With HSE06+D3(BJ), we obtain for C4H3BrN2 (#14) (2 GPa) (remark: without LO-TO splitting) a highest zone-center phonon of 3216 cm⁻¹. Calculations on MoAgCl6 (R-3) with DFT (PBEsol) yield a magnetic moment of 0.1 μB per atom. In the lab, TiSe2 (1T, normal state (1x1x1), P-3m1) shows a band gap of 0.08 eV (300 K, ARPES). Calculations on titanium diselenide (TiSe2) (#166) with vdW-DF2 yield a calculated band gap of 0.0 eV. With AM05, we obtain for TaV2Ni6Zn3 (Cmmm) a density of states within about 0.4 eV of the Fermi level of 0.662 states/eV per atom. Measurements on Nb2N (hexagonal, P63/mmc) find a formation enthalpy of -255.8 kJ/mol. With DFT (PBEsol), we obtain for Nb2N (I41/amd) a formation energy of -1.0 eV per atom. With DFT (PBEsol), we obtain for CdCu2Sr2Ge3 (#38) a formation energy of -0.4 eV per atom. Measurements on unstrained NaMnO2 (P-1) find an ordered moment of 2.92 μB (for Mn, neutron powder diffraction). Calculations on NaMnO2 (P-1) (on the lattice of AgMnO2) with r2SCAN meta-GGA yield a largest spin moment on one atom of 3.657 μB. In experiments on unstrained Cu3AsSe4 (I-42m), the band gap is 0.88 eV (298 K). Calculations on Cu3AsSe4 (#215) (-2% strain applied along the [001] axis) with HSE06 hybrid DFT yield a calculated band gap of 0.0 eV.